Computed values

At the PBEsol level, Mg3ZnF8 [Immm] (remark: doubtful) shows a hole effective mass m<sub>h</sub>* harmonically averaged over directions of 2.081 m_e.
According to PBE, a Zn<sub>Al</sub> center (site 2 of 5) in trigonal ordered W<sub>0.5</sub>Mo<sub>0.5</sub>Al<sub>5</sub> [P312] (1 in 30) has an energy of substitution of 0.55 eV.
At the revPBE level, a (100)-oriented monoclinic Fe<sub>3</sub>Mn<sub>2</sub> surface [C2/m] (10.4 Å film) (remark: doubtful) shows an electron work function of 4.24 eV.
At the HSEsol level, a sheet of 4H-S<sub>2</sub>Sn (1 layer) shows a calculated VBM–CBM gap of 2.34 eV. In experiments on bulk S2Sn (4-layer polytype, P63mc), the band gap is 2.22 eV (optical absorption).
According to PBE+D3(BJ), a sheet of trigonal ordered InSe<sub>0.5</sub>S<sub>0.5</sub> [P-3m1] (3 layers) (remark: doubtful) has an electron affinity of 4.69 eV.
According to LDA, an Ag<sub>Si</sub> center (site 2 of 2) in monoclinic ordered Ge<sub>0.25</sub>Si<sub>0.75</sub>O<sub>2</sub> [C2] (1 in 6) has a total spin magnetic moment of the cell of 1 μB and a largest on-site spin moment of 0.112 μB.
According to PET-OMAD-S (machine-learned potential), orthorhombic Ru<sub>3</sub>TaTi<sub>2</sub> [Cmmm] has a volume per atom of 14.6 Å³/atom.
According to PBE+D3, monoclinic Ag<sub>2</sub>CuIS<sub>3</sub>Te [Cm] has a calculated VBM–CBM gap of 0.72 eV.
At the PBEsol level, a (010)-oriented orthorhombic Ag<sub>2</sub>W<sub>3</sub> surface [Fmmm] (6.7 Å film) shows a surface energy per unit area of 2.30 J/m².
At the r2SCAN level, a (010)-oriented orthorhombic GeMoSi<sub>3</sub>W surface [Amm2] (4.6 Å film) shows an electron work function of 4.32 eV.
According to revPBE, a (11-20)-oriented trigonal ordered Sc<sub>0.5</sub>Al<sub>0.5</sub>N surface [P3m1] (8.3 Å film) has an electron affinity of 1.96 eV.
According to SevenNet-l3i5 (machine-learned potential), a neutral V<sub>Ta</sub> center in tetragonal C<sub>3</sub>Hf<sub>2</sub>Ta [I4/mmm] (30-atom cell, from the pure elements) has an energy of formation of 5.76 eV.